Computed values

| Compound | Space group | Case | Theory | Remark | Enthalpy of formation [eV/atom] | measured |
|---|---|---|---|---|---|---|
| CS2 | P-3m1 | - | r²SCAN+rVV10 | - | 1.41 | - |
| Pb3SSe2 | C2/m | ordered variant in C2/m | MS0 | doubtful: it includes the strain energy of another functional's geometry | -0.50 | - |
| GeSnS2Se2 | Cm | - | r²SCAN-L | doubtful: it includes the strain energy of another functional's geometry | -0.29 | - |
| Sc6MnTeSe | P-62m | - | MACE-MPA-0 (machine-learned potential) | - | -0.68 | - |
| Cd5Zn2Se7 | R3m | - | optPBE-vdW | doubtful: it includes the strain energy of another functional's geometry | -0.61 | - |
| Ir3Rh3Pt2Al8 | Fmm2 | Fmm2 site ordering, fraction of unlike pairs = 57% | DFT-PBEsol | - | -0.99 | - |
| Sn2ZnS2Se | Cmc21 | - | DFT-PBEsol | - | -0.43 | - |
| D019 trititanium aluminide | - | - | optB88-vdW | doubtful: it includes the strain energy of another functional's geometry | -0.29 | formation enthalpy = -100 kJ/mol |
| ordered AlAs0.25Sb0.75 | Pc | - | DFT-PBEsol | - | -0.17 | - |
| InGa2Sb3As6 | P3m1 | - | PET-OMat-S (machine-learned potential) | - | -0.01 | - |
| PbCd3S4 | Pm | - | DFT (LDA) | - | -0.65 | - |
| AuHg2InS4 | Pmn21 | - | MACE-MPA-0+D3(BJ) (machine-learned potential) | - | -0.27 | - |